r2SCAN meta-GGA predicts that the (100) face of monoclinic Ru$_5$Rh$_2$ in C2/m, #12 (8.8 Å thin film) has a computed band-gap energy of 0.00 eV.
In the lab, MgGeN2 (Pna21) shows a band gap of 4.28 eV (film, optical transmittance). DFT (PBEsol) gives the (11$\bar{2}$0) face of rhombohedral magnesium germanium nitride in R3m, #160 (4.8 Å thin film) a computed band-gap energy of 0.71 eV.
r²SCAN+D3(BJ) gives monoclinic Ta$_2$W$_2$SSe$_7$ in Pm, #6 a computed band-gap energy of 0.00 eV.
HSEsol predicts that rhombohedral ScGaO$_3$ in R32, #155 has a computed band-gap energy of 5.62 eV.
When BN (F-43m) is measured, the band gap is 6.36 eV (cubic, indirect). DFT (PBE) gives cubic boron nitride in F$\bar{4}$3m, #216 a computed band-gap energy of 4.48 eV.
HSE06@PBE predicts that the (11-20) surface of CdZnS2 in R3m (6.0 Å film) has a computed band-gap energy of 2.99 eV.
DFT (PBEsol) gives the (001) face of tetragonal TiWO$_4$ in P$\bar{4}$2$_1$m, #113 (11.6 Å thin film) a computed band-gap energy of 0.00 eV.
r2SCAN meta-GGA predicts that the (001) face of monoclinic CoNiSi$_4$ in C2/m, #12 (6.4 Å thin film) has a computed band-gap energy of 0.00 eV.
In experiments on Si0.5Ge0.5 (alloy, amorphous), the optical gap is 1.45 eV (film, hydrogenated a-Si,Ge:H, about 50 at.% Ge, glow discharge, Tauc plot). r2SCAN meta-GGA predicts that zinc-blende Si$_{0.5}$Ge$_{0.5}$ has a computed band-gap energy of 0.77 eV.
DFT (PBE) predicts that the (100) face of orthorhombic ordered Hf$_{0.5}$Ti$_{0.5}$B in Pmn2$_1$, #31 (9.4 Å thin film) has a computed band-gap energy of 0.00 eV.
AM05 predicts that HfPtSi2 in Pmn21 has a computed band-gap energy of 0.00 eV.
HSE06@PBE predicts that the (11-20) surface of ZnSiN2 in R3m (9.3 Å film) has a computed band-gap energy of 2.48 eV.
In the lab, bulk Cu (Fm-3m) shows a band gap of 0 eV (a metal, no gap). vdW-DF-cx gives the (0001) face of hcp copper (10.5 Å thin film) a computed band-gap energy of 0.00 eV.
As measured, bulk SnSe (orthorhombic distorted rock salt) has a band gap of 0.9 eV (300 K, indirect). rev-vdW-DF2 gives the (110) face of rock-salt tin(II) selenide in Fm$\bar{3}$m, #225 (8.4 Å thin film) a computed band-gap energy of 0.68 eV.
DFT-LDA predicts that monoclinic ordered CdSe$_{0.5}$S$_{0.5}$ in Cm, #8 has a computed band-gap energy of 0.67 eV.
HSE06+D3(BJ)-ATM predicts that the (110) face of tetragonal ordered Sc$_{0.75}$In$_{0.25}$N in P4/mmm, #123 (4.6 Å thin film) has a computed band-gap energy of 1.88 eV.
PBE+D3(BJ) gives a nanosheet of rhombohedral SbBiSeTe$_2$ in R3m, #160 (number of layers: 2) a computed band-gap energy of 0.42 eV.
As measured, bulk MgTi2O5 (pseudobrookite, Cmcm) has a band gap of 3.4 eV. DFT (PBE) gives the (001) face of karrooite (magnesium dititanate) in Cmcm, #63 (15.2 Å thin film) a computed band-gap energy of 2.16 eV.
r2SCAN meta-GGA predicts that monoclinic AlBN$_2$ in Cm, #8 has a computed band-gap energy of 5.57 eV.
In the lab, Si (Fd-3m) shows a band gap of 1.1 eV (bulk). GW (G₀W₀@PBE) predicts that diamond cubic elemental silicon in Fd$\bar{3}$m, #227 has a computed band-gap energy of 1.06 eV.
r2SCAN meta-GGA predicts that trigonal KTlTiF$_6$ in P3m1, #156 has a computed band-gap energy of 3.96 eV.
HSE06@PBE predicts that cubic HfNF in F$\bar{4}$3m, #216 has a computed band-gap energy of 5.52 eV.
HSE06 hybrid DFT gives rhombohedral Al$_2$NP in R3m, #160 a computed band-gap energy of 0.17 eV.
When CdO (Fm-3m) is measured, the optical gap is 2.5 eV. PBE+SOC gives cubic cadmium(II) oxide in F$\bar{4}$3m, #216 (remark: doubtful: the gap is so narrow that the bands may be crossed or inverted) a computed band-gap energy of 0.02 eV.
PBEsol+D3 gives a nanosheet of rhombohedral ZnGeBr$_6$ in R3, #146 (number of layers: 2) a computed band-gap energy of 1.24 eV.
RPBE gives a thin film exposing the (100) face of TiNiSi$_2$ (thickness ≈ 8 Å, indices referred to the ordered cell, Hf substituted for the outermost Ti) a computed band-gap energy of 0.00 eV.
HSE06@PBE gives the (10$\bar{1}$0) face of wurtzite germanium carbide (8.4 Å film with H-terminated surfaces) a computed band-gap energy of 3.64 eV.
PBE0@PBE predicts that monoclinic HgP$_4$ in P2$_1$/c, #14 has a computed band-gap energy of 1.83 eV.
DFT (PBE) predicts that the (311) face of antifluorite diberyllium boride in Fm$\bar{3}$m, #225 (11.0 Å thin film) has a computed band-gap energy of 0.00 eV.
Measurements on SiO2 (P3221) find a band gap of 9.0 eV (quartz, approximate). HSE06@PBE gives alpha-quartz silicon dioxide in P3$_2$21, #154 a computed band-gap energy of 7.53 eV.
In the lab, AgAlTe2 (I-42d) shows a band gap of 2.3 eV. DFT (PBEsol) predicts that AgAlTe2 in I-42d has a computed band-gap energy of 1.22 eV.
DFT (PBEsol) predicts that the (110) face of cubic ordered Sn$_{0.5}$Ge$_{0.5}$ in F$\bar{4}$3m, #216 (8.6 Å film with H-terminated surfaces) has a computed band-gap energy of 0.67 eV.